Crystal; Space group; System; lab value; Method; Remark; Result
Hf2TiVO8; P1; neutral O vacancy (next to 2 Hf and 1 V), 36-atom cell; -; r²SCAN; -; "net spin moment of the cell 3 μB; largest spin moment on one atom 1.092 μB"
CaPd2As2; I4/mmm; neutral As-on-Pd antisite, 25-atom cell, from the pure elements; -; MS2; doubtful: it includes the strain energy of another functional's geometry; defect formation energy 2.00 eV
B2 ScRu; -; (110) face, t_film = 18.2 Å; -; optB86b-vdW; -; work function 4.29 eV
WP2; Cmc21; -; a = 3.164, c = 4.98 Å (orthorhombic Cmc2_1, powder X-ray diffraction, on the paper's own axes); PBEsol; -; "lattice constant a 3.149 Å; lattice constant b 11.13 Å; lattice constant c 4.954 Å"
zinc-blende AlAs; F-43m; (110) face, t_film = 4.1 Å; bulk AlAs (F-43m): smallest direct gap = 3.02 eV (300 K); PBE+D4; -; computed smallest direct gap 2.114 eV
In2AlN3; P3m1; -; -; LAK; -; "computed widest gap near the Fermi level 1.008 eV; computed gap between filled and empty levels 1.008 eV"
TaSiAs; P4/nmm; (100) face, t_film = 8.7 Å; -; PBEsol; -; work function 4.64 eV
h-MgO; P63/mmc; (10-10) surface, 15.2 Å film; MgO (Fm-3m): mean surface energy = 1 J/m² (298 K); PBE; -; surface energy 1.07 J/m2
KLaHf2O6; Fm-3m; -; -; HSE06; -; computed band gap 4.55 eV
rock-salt SrS; Fm-3m; (110) face, t_film = 10.7 Å; -; PBE; -; surface energy 0.83 J/m2
Sc2InGaN4; P21/m; Ti substituting for Ga, 1 in 4; -; PBEsol; -; "lattice constant a 5.444 Å; lattice constant b 3.154 Å; lattice constant c 10.46 Å; mean distance from the doped site to its 6 nearest neighbours 2.140 Å; change in volume per atom -0.201 %"
Zr2CS MAX phase; P63/mmc; Si substituting for C, 1 in 8; -; PET-OMat-S (machine-learned potential); -; substitution energy 2.18 eV
GaGe8Si3; P1; dopants far apart; -; PW91; -; computed gap between filled and empty levels 0.000 eV
W2Mo2Se3Te5; P3m1; substitutional arsenic impurity at the tellurium site (As_Te) (site 4 of 5), As doping level: 6.67%; -; rev-vdW-DF2; -; "lattice constant a 3.441 Å; lattice constant c 27.07 Å; mean distance from the doped site to its 3 nearest neighbours 2.552 Å; change in volume per atom -1.468 %"
Sc4InN5; I4/m; (001) face, t_film = 6.8 Å; -; PBEsol; -; surface energy 1.25 J/m2
corundum-type In2O3; R-3c; (0001) surface, 7.3 Å film; In2O3 (Ia-3): electron affinity = 4.5 eV; HSE06@PBE; -; electron affinity 4.90 eV